Calculated properties

Cs2HfZrBr6 (P-3m1) / DFT (PBEsol) / electronic density of states near the Fermi level (within about 0.2 eV): 0.567 states/eV per atom
tetragonal AgLiCuS2 (I-4m2) / PET-OMat-S (machine-learned potential) / volume: 16.6 Å³ per atom
cubic BaTaO3 (Pm-3m) / rev-vdW-DF2 / electronic density of states near the Fermi level (within about 0.2 eV): 0.234 states/eV per atom
orthorhombic SrPbTi2O6 (Pmm2), -2.25% biaxial strain in the (010) plane / WC / calculated VBM–CBM gap: 1.92 eV [experimental value: Pb0.5Sr0.5TiO3 (alloy): optical gap 3.55 eV (film)]
tetragonal RbGeBr2I (P4/mmm), at 4 GPa / DFT (PBEsol) / volume: 30.8 Å³ per atom
c-boron arsenide, -2.4% biaxial strain in the (001) plane / DFT (PBEsol) / calculated VBM–CBM gap: 0.76 eV [experimental value: unstrained BAs (cubic (zinc blende), F-43m): band gap 1.82 eV (single crystal, 300 K, UV-visible absorption)]
hexagonal Ni3N (nickel nitride) (P6_322) / DFT (PBE) / volume: 9.9 Å³ per atom
InGaZnO4 (R3m) / DFT (PBE) (remark: doubtful) / static relative permittivity: 11.9
orthorhombic SrBi2 (Cmcm), on the lattice of CaBi2 / DFT (PBEsol) (remark: doubtful) / electronic density of states near the Fermi level (within about 0.2 eV): 0.374 states/eV per atom
tetragonal CsLaHf2O6 (P4/mmm) / MACE-MPA-0 (machine-learned potential) / G_Hill: 89.64 GPa / E_VRH: 228.6 GPa / c11: 287.3 GPa / c12: 102.5 GPa / c13: 103.1 GPa / c33: 333.7 GPa
rhombohedral ScGaO3 (R32) / DFT (PBE) / volume: 11.1 Å³ per atom
trigonal NbW3S7Se (P3m1) / optB86b-vdW (remark: doubtful: it includes the strain energy of another functional's geometry) / heat of formation: -0.98 eV per atom
parkerite-type Pd3Bi2Se2, +2% biaxial strain in the (010) plane / MACE-MPA-0 (machine-learned potential) / volume: 23.1 Å³ per atom
BaSrZn2O2S2 (Amm2) / DFT (PBEsol) / maximum first-shell bond length around oxygen: 1.974 Å
tetragonal SnGeSi6 (P-42m) / GW (G0W0 from PBE) / calculated direct band gap: 0.551 eV
rhombohedral Sr3MgPtO6 (R-3c), +0.8% uniaxial strain along [1-100] / revPBE (remark: doubtful) / electron effective mass m*: 3.45 m₀
bcc Fe (Im-3m) / DFT (PBE) / electronic density of states near the Fermi level (within about 0.2 eV): 0.962 states/eV per atom / average band velocity magnitude at EF: 3.961 10⁵ m/s / spin polarisation in the vicinity of the Fermi level: 47.85 % / G_Hill: 86.90 GPa / E_VRH: 226.8 GPa / c11: 279.1 GPa [experimental value: shear modulus 81.6 GPa (bcc), Young's modulus 210 GPa (99% Fe), C11 230 GPa (bcc)]
tetragonal PbSiGe2 (P-4m2), +3% shear strain between [100] and [001] / rSCAN / electronic density of states near the Fermi level (within about 0.2 eV): 0.059 states/eV per atom
cubic AgCaLaTeO6 (F-43m) / DFT (PBE) / heat of formation: -1.66 eV per atom
orthorhombic CdZn3Te4 (Amm2) / DFT (PBE) / volume: 30.9 Å³ per atom
CaZrNi2Pb (Cmmm), at 2 GPa / DFT (PBEsol) (remark: doubtful: the k-mesh, or the interpolation on it, may be too coarse) / electronic density of states near the Fermi level (within about 0.2 eV): 0.538 states/eV per atom
rhombohedral AgLiTa2O6 (R3) / optB88-vdW (remark: doubtful: it includes the strain energy of another functional's geometry) / heat of formation: -2.66 eV per atom
hexagonal copper(II) selenide, +2.4% uniaxial strain along [0001] / PET-OMat-S (machine-learned potential) / energy difference ΔE with respect to the unstrained lattice: 3.906 meV atom⁻¹ / uniaxial normal stress (compression negative): 2.525 GPa
HAlO2 (Pa-3), +0.8% uniaxial strain along [001] / DFT (PBE) / directionally averaged hole effective mass (harmonic mean): 1.095 m₀
tetragonal SnSiGe2 (P-4m2), +1% biaxial strain in the (001) plane / PET-MAD-S 1.6 (machine-learned potential) / volume: 25.1 Å³ per atom
tetragonal Ca2Fe2OS2F2 (I4/mmm) / PET-OMat-S (machine-learned potential) (remark: without LO-TO splitting) / highest Γ-point phonon frequency: 576 cm⁻¹
tetragonal ThSbSe (P4/nmm) / SevenNet-0 (machine-learned potential) / G_Hill: 22.12 GPa / E_VRH: 60.22 GPa / c11: 98.48 GPa / c12: 79.00 GPa / c13: 47.42 GPa / c33: 107.2 GPa
monoclinic Hf4AgZnAl6 (C2/m) / rev-vdW-DF2 / electronic density of states near the Fermi level (within about 0.4 eV): 0.543 states/eV per atom
A15 Nb3Pt (Pm-3n) / DFT (PBEsol) / volume: 16.8 Å³ per atom [experimental value: volume 17.16 Å³/atom (diffraction)]
orthorhombic LuTaO4 (lutetium tantalate) (Pmn2_1) / DFT (PBEsol) (remark: without LO-TO splitting) / highest Γ-point phonon frequency: 962 cm⁻¹
tetragonal HfZr2SiO8 (I-4) / MACE-MPA-0 (machine-learned potential) / volume: 11.0 Å³ per atom
triclinic SbTiNbO6 (P-1), +1% biaxial strain in the (001) plane, other dimensions held / r2SCAN meta-GGA / calculated VBM–CBM gap: 2.54 eV